{"compound": "rhombohedral CoZrF6 (cobalt hexafluorozirconate)", "space_group": "R-3, rhombohedral", "method": "r²SCAN", "remark": "doubtful: the cell may not be fully relaxed", "lowest optical-branch frequency at the BZ center (negative for an imaginary mode) [cm-1]": -25.90}
{"compound": "monoclinic In3Sc2YTe6", "space_group": "C2/m, monoclinic", "method": "MACE-MPA-0 (machine-learned potential)", "E_f [eV/atom]": -0.92}
{"compound": "tetragonal SnPt2HfCa", "space_group": "I-4m2, tetragonal", "method": "optB86b-vdW", "average DOS within approximately ±0.2 eV of the Fermi level [states/eV per atom]": 0.625}
{"compound": "hexagonal Ni3La2Ge", "space_group": "P-6m2, hexagonal", "method": "r2SCAN-L", "E_f [eV/atom]": -0.54}
{"compound": "rhombohedral AlPdO2", "space_group": "R-3m, rhombohedral", "method": "SevenNet-0 (machine-learned potential)", "remark": "without LO-TO splitting", "ω_max(Γ) [cm-1]": 645}
{"compound": "tetragonal Ti2ZrScP2", "space_group": "I4mm, tetragonal", "method": "HSE06", "average DOS within approximately ±0.2 eV of the Fermi level [states/eV per atom]": 0.481}
{"compound": "orthorhombic Sn3Fe3Ru3TiHf2", "space_group": "Imm2, orthorhombic", "method": "r²SCAN", "E_f [eV/atom]": -0.33}
{"compound": "cubic ordered Mg0.75Hg0.25Te", "space_group": "P-43m, cubic", "system": "pressure: 4 GPa", "method": "HSE06", "remark": "without LO-TO splitting", "ω_max(Γ) [cm-1]": 297}
{"compound": "rhombohedral PbNiO3", "space_group": "R-3, rhombohedral", "method": "PBEsol", "elastic stiffness c33 [GPa]": 12.77, "elastic stiffness c44 [GPa]": 11.42, "νH": 0.225, "polycrystalline longitudinal sound velocity [km/s]": 2.913, "transverse acoustic velocity vT in polycrystalline form [km/s]": 1.735, "θD from elastic constants [K]": 234.1}
{"compound": "VCo3Zn2", "space_group": "P4/mmm", "method": "SOGGA", "K0 [GPa]": 210}
{"compound": "rhombohedral SnLa2Te", "space_group": "R-3m, rhombohedral", "method": "PBEsol", "calculated VBM–CBM gap [eV]": 0.00}
{"compound": "cubic BiAgCaSr", "space_group": "F-43m, cubic", "method": "LDA", "polycrystalline longitudinal sound velocity [km/s]": 3.328, "transverse acoustic velocity vT in polycrystalline form [km/s]": 1.844, "θD from elastic constants [K]": 202.3}
{"compound": "WV2C2", "space_group": "R-3m", "method": "PBEsol", "lowest optical-branch frequency at the BZ center (negative for an imaginary mode) [cm-1]": 172.1}
{"compound": "trigonal WNbSe2Te2", "space_group": "P3m1, trigonal", "method": "rVV10", "remark": "without LO-TO splitting", "ω_max(Γ) [cm-1]": 273}
{"compound": "tetragonal RuCrVTa", "space_group": "P4mm, tetragonal", "method": "PBEsol", "lowest optical-branch frequency at the BZ center (negative for an imaginary mode) [cm-1]": 130.1}
{"compound": "trigonal CuSrO6I", "space_group": "P312, trigonal", "system": "+1.5% uniaxial deformation along [1-100], cell otherwise fixed", "method": "PBEsol+SOC", "maximum local spin moment [Bohr magnetons]": 0.866, "maximum on-site orbital magnetic moment (absolute value) [Bohr magnetons]": 0.074}
{"compound": "tetragonal VK3O8", "space_group": "I-42m, tetragonal", "method": "PBEsol", "E_f [eV/atom]": -1.37}
{"compound": "AuInS2", "space_group": "I-42d", "method": "HSE06", "electron band mass [m0]": 0.07}
{"compound": "tetragonal LaAsO4 (lanthanum arsenate)", "space_group": "I41/a, tetragonal", "method": "PBEsol", "density ρ [g/cm^3]": 5.838, "mean nearest-neighbour distance [angstrom]": 1.846, "unit-cell edge length a [angstrom]": 5.184, "c lattice constant [angstrom]": 11.76, "mean La-site bond distance (CN = 8) [angstrom]": 2.498, "experiment": "a = 5.169 Å (X-ray diffraction)"}
{"compound": "Y2SSe2", "space_group": "Immm", "system": "+3% biaxial strain in the (100) plane, other dimensions held", "method": "MS2", "calculated direct gap Eg,dir [eV]": 1.958}
{"compound": "MnP-type nickel monosilicide", "method": "HSE06", "calculated VBM–CBM gap [eV]": 0.00, "experiment": "band gap = 0 eV (metallic, no gap)"}
{"compound": "tetragonal GaAgAu5", "space_group": "P4/mmm, tetragonal", "method": "HSE06", "calculated VBM–CBM gap [eV]": 0.00}
{"compound": "rhombohedral ordered Sr0.5Ca0.5Br", "space_group": "R-3m, rhombohedral", "system": "+1.5% [1-100] uniaxial strain", "method": "PET-OMat-S (machine-learned potential)", "lowest optical-branch frequency at the BZ center (negative for an imaginary mode) [cm-1]": 31.46}
{"compound": "rhombohedral In2NP", "space_group": "R3m, rhombohedral", "method": "r²SCAN", "lowest optical-branch frequency at the BZ center (negative for an imaginary mode) [cm-1]": 42.33}
{"compound": "Pb4Br4ICl3", "space_group": "Cm", "method": "rVV10", "maximum zone-centre vibrational frequency of the computational cell [cm-1]": 159.0}
{"compound": "tetragonal CuPt5Zn2", "space_group": "I4/mmm, tetragonal", "method": "rVV10", "remark": "doubtful", "average DOS within approximately ±0.2 eV of the Fermi level [states/eV per atom]": 0.644}
{"compound": "tetragonal NiSc2Mg2", "space_group": "I4/mmm, tetragonal", "system": "ε_biax = +2% in the (001) plane", "method": "PBEsol", "remark": "without LO-TO splitting", "ω_max(Γ) [cm-1]": 275}
{"compound": "Sr2CdAu", "space_group": "Amm2", "method": "PET-OMat-S (machine-learned potential)", "arithmetic mean of the Voigt and Reuss shear moduli [GPa]": 12.05, "E_VRH [GPa]": 31.73, "νH": 0.317, "polycrystalline longitudinal sound velocity [km/s]": 2.708, "transverse acoustic velocity vT in polycrystalline form [km/s]": 1.402, "θD from elastic constants [K]": 145.9}
{"compound": "hexagonal CsBr (cesium bromide)", "space_group": "P63/mmc, hexagonal", "system": "initial symmetry P63/mmc", "method": "PBEsol", "arithmetic mean of the Voigt and Reuss shear moduli [GPa]": 5.25, "E_VRH [GPa]": 13.80, "ΔE relative to the CsCl-type structure [meV per atom]": 8.36, "νH": 0.314, "polycrystalline longitudinal sound velocity [km/s]": 2.248, "experiment": "CsBr (CsCl structure, Pm-3m): longitudinal speed of sound = 2.464 km/s (polycrystal, derived from elastic constants and density, VRH average); CsBr (CsCl type, Pm-3m): shear modulus = 8.9 GPa (single crystal, 286 K, Hill average of single-crystal constants, ultrasonic pulse); CsBr (Pm-3m): Young's modulus = 22.3 GPa (polycrystal, 300 K, Hill average computed from single-crystal elastic constants), Poisson's ratio = 0.27 (isotropic value compiled from measured elastic data)"}
{"compound": "tetragonal TlBa2SbO6", "space_group": "I4/m, tetragonal", "system": "pressure: 4 GPa", "method": "PBEsol", "remark": "without LO-TO splitting", "ω_max(Γ) [cm-1]": 705}
{"compound": "Na2CsNbO4", "space_group": "I-42m", "system": "-3% biaxial strain in the (001) plane", "method": "vdW-DF3-opt2", "strain-induced change in total energy [meV per atom]": 9.553, "half-trace of the in-plane stress tensor (compression negative) [GPa]": -2.784}
{"compound": "K3Ag3AsP", "space_group": "R3m", "method": "r²SCAN", "volume [Å3/atom]": 27.0}